Calculated properties

formula  space group  case  theory  remark  result  measured
ordered GaAs0.5P0.5  Cmmm  -  HSE  -  calculated energy gap 1.39 eV  GaAs0.5P0.5 (alloy, F-43m): band gap 2.0 eV (300 K)
CdSiPAs  I2_12_12_1  -  r²SCAN  -  formation enthalpy -0.24 eV per atom  -
TaWRu6  P4/mmm  -  PET-OMAD-S (machine-learned potential)  -  min. optical phonon freq. at Γ (imag. as negative) 108.9 cm^-1  -
YAu2Al  Fm-3m  keeping the YAu2In lattice  SCAN  -  DOS near EF (about ±0.2 eV) 0.419 states/eV per atom; average Fermi velocity 8.561 10⁵ m/s  -
Al6Sn5  R-3c  -  r2SCAN+rVV10  -  V/N 25.0 Å³ per atom  -
Zr2SnS5Se  P3m1  -  DD-r2SCANH  -  calculated Eg^dir 2.010 eV  -
HfFe5  F-43m  -  r²SCAN  -  length of lattice vector a 6.838 angstrom; density 9.509 g/cm^3; mean NN distance 2.551 angstrom; shortest Hf–neighbor distance in the first coordination shell 2.836 angstrom; first-shell Hf bond distance (max.) 2.961 angstrom  -
Al4PAsSb2  Pmm2  -  r²SCAN  -  mh* (harmonic average over directions) 0.256 m_0  -
CaGe2Ir2  I4/mmm  -  rSCAN  -  DOS near EF (about ±0.2 eV) 0.614 states/eV per atom  -
HfSn2O6  P-31m  uniaxial strain ε = +2.4% along [0001]  r2SCAN+D3(BJ)  -  min. optical phonon freq. at Γ (imag. as negative) 106.2 cm^-1; mean high-frequency relative permittivity 4.193; orientationally averaged refractive index in the long-wavelength limit 2.048; birefringence (ne − no) -0.044  -
Ta2WRu2  I4mm  on the lattice of Ta2WMo2  WC  -  calculated energy gap 0.00 eV  -
Be2Zn2SeTe3  Cm  -  DFT-LDA  -  calculated Eg^dir 1.403 eV  -
Ba4Si2SeS7  P1  -  GGA-PBEsol  -  electron band mass 0.77 m_0  -
LaAlGe  P6/mmm  -  MS2  -  DOS near EF (about ±0.2 eV) 0.312 states/eV per atom  -
Hg3ZnSe2Te2  Pmm2  -  DFT-LDA  doubtful: it includes the strain energy of another functional's geometry  formation enthalpy -0.23 eV per atom  -
ordered In0.25Ga0.75Sb  P-43m  -  SG4  without LO-TO splitting  ω_max(Γ) 209 cm^-1  -